LiSr$_7$Ir$_{16}$O$_{48}$ (Cm, no. 8) | DFT (r2SCAN) | calculated bandgap: 0.00 eV
Ac$_2$Pd$_6$Si (P-3m1, no. 164) | DFT (r2SCAN) | incompressibility: 109 GPa
CuZn$_2$AlS$_4$ (P-42m, no. 111) | hybrid DFT (HSE06) | E$_{form}$: -0.97 eV atom⁻¹
ZrIrAs (Pnma, no. 62), H$_{i}$ | DFT (r2SCAN) | change in total cell magnetisation on addition of one hydrogen atom: 0.00 Bohr magnetons
CaTi$_{36}$Si$_{17}$N$_{18}$ (P-6m2, no. 187) | DFT (r2SCAN) | E$_{form}$: -1.27 eV atom⁻¹
orthorhombic LiO$_2$ | r²SCAN+rVV10 | shear modulus μ: 41 GPa | Young modulus: 100 GPa
LiCo$_2$Ni$_6$Ga$_9$As$_2$ (P2/m, no. 10) | DFT-PBEsol | ρ$_{calc}$: 7.75 g cm⁻³ | energy relative to the most stable decomposition products: 81 meV per atom | electronic DOS g(E$_F$): 0.32 per eV per atom
Ba$_3$Lu$_4$O$_9$ (R32, no. 155) | DFT (r2SCAN) | mean atomic volume: 16.2 A^3/atom; vs observed: Ba3Lu4O9 (R3): volume 16.24 Å³/atom (diffraction)
BaIrIn6 (P4/mmm) | DFT (r2SCAN) | mean atomic volume: 26.2 A^3/atom
Bi$_3$S$_4$ (R-3m, no. 166) | r²SCAN+D4 | equilibrium crystal shape (ECS) elongation: 1 | flatness of the Wulff polyhedron: 2.24 | relative area of the most exposed facet family in the Wulff construction: 45 % | surface energy weighted by Wulff facet area fractions: 0.21 J/m² | energy of formation for a particle 5 nanometres in size: -0.266 eV atom⁻¹ | sphericity of the Wulff shape: 0.83
ordered Na$_{0.5}$Li$_{0.5}$BiSe$_2$ (P2/m, no. 10) | G0W0 with spin-orbit coupling | calculated bandgap: 1.23 eV
BiBS3 (R-3) | r²SCAN+rVV10 | mean atomic volume: 22.2 A^3/atom
Cs$_3$HI$_2$ (Amm2, no. 38) | r²SCAN+rVV10 | splitting between the lowest and next conduction bands at the conduction band minimum: 0.55 eV | minimum energy spacing between the highest and second-highest valence bands near the band edge: 0.84 eV | smallest principal effective mass of holes: 4.02 m_0 | splitting between the spin-up and spin-down valence band maxima: 0.00 eV | vertical energy spacing from the valence band edge to the next band below: 1.60 eV
ScNbFeAl$_3$ (R3m, no. 160) | DFT (r2SCAN) | mean atomic volume: 16.1 A^3/atom
chalcopyrite AgGaS2 (I-42d), Zn on Ga's site | a hydrogen-like model (on r²SCAN+rVV10's band mass) (remark: a hydrogen-like estimate) | acceptor transition level relative to the valence band maximum: 0.11 eV | min(E$_T$ − E$_V$, E$_C$ − E$_T$) for the deepest defect level: 0.11 eV
InClF2 (P3_221, No. 154) | r²SCAN+rVV10 | magnetization M: 0.00 μB/atom
La$_9$Ta$_2$PoO$_{21}$ (P1, no. 1) | r²SCANh | calculated bandgap: 2.13 eV
Li$_4$FeNb$_3$O$_{12}$ (R3, no. 146) | DFT (r2SCAN) | shear modulus μ: 72 GPa | Young modulus: 182 GPa
Pr3Os4Ge13 (Pm-3n), (100) surface | DFT (r2SCAN) | surface energy γ: 1.17 J/m²
Sr4CuFeO8 (Cmmm) | DFT (r2SCAN) | E$_{form}$: -2.29 eV atom⁻¹
CuCd$_{26}$Se$_{26}$Br (F-43m, no. 216), (110) surface plane | DFT (r2SCAN) | surface energy γ: 0.37 J/m²
Zn11Ni9Al2O22(OH)2 (C2/m) | r²SCAN+U | E$_{form}$: -1.57 eV atom⁻¹
Rb$_5$Ti$_4$O$_6$F$_9$ (P6$_3$/mmc, no. 194) | hybrid DFT (HSE06) | E$_{form}$: -3.15 eV atom⁻¹
Sr$_2$Ca$_4$Zn$_2$As$_2$Se$_5$ (R-3m, no. 166) | r²SCAN+rVV10 | mean atomic volume: 25.1 A^3/atom
Sr$_2$MgIn$_3$ (Fmmm, no. 69) | r²SCAN+rVV10 | ρ$_{calc}$: 5.07 g cm⁻³ | energy relative to the most stable decomposition products: 36 meV per atom | energy of cohesion: 2.76 eV atom⁻¹ | electronic DOS g(E$_F$): 0.32 per eV per atom
Nb$_6$CuTe (Pm-3, no. 200), (321) surface plane | DFT (r2SCAN) | surface energy γ: 1.99 J/m²
L12-ordered AgAu$_3$ | DFT (r2SCAN) | mean atomic volume: 17.4 A^3/atom
β-Li$_3$PO$_4$ (Pmn2$_1$, no. 31) | hybrid DFT (HSE06) | calculated E$_g$^dir: 8.13 eV; vs observed: Li3PO4 (Pnma): optical gap 8.37 eV (single crystal, 78 K, optical absorption edge at K = 100 cm-1)
NiSc$_7$S$_6$ (R-3, no. 148), (3-2-12) surface plane | DFT (r2SCAN) | adsorption energy of intact NH$_3$ (r²SCAN): -0.96 eV
Na$_2$MgCl$_4$ (Pbam, no. 55) | derived from HSE06, and from the study of self-trapping (r²SCAN+rVV10, with the carrier's self-interaction removed) | calculated energy gap minus the level depth of the self-trapped hole polaron: 3.71 eV
K$_2$Zn$_{21}$Se$_{22}$ (P-4m2, no. 115) | r²SCAN+rVV10 | magnetization M: 0.00 μB/atom
Sn$_2$TeI$_2$ (P2$_1$/m, no. 11), H$_{i}$ | the study of a defect (r²SCAN+rVV10, against HSE06's band edges) | defect formation energy at mid-gap under the most favorable growth conditions: 1.49 eV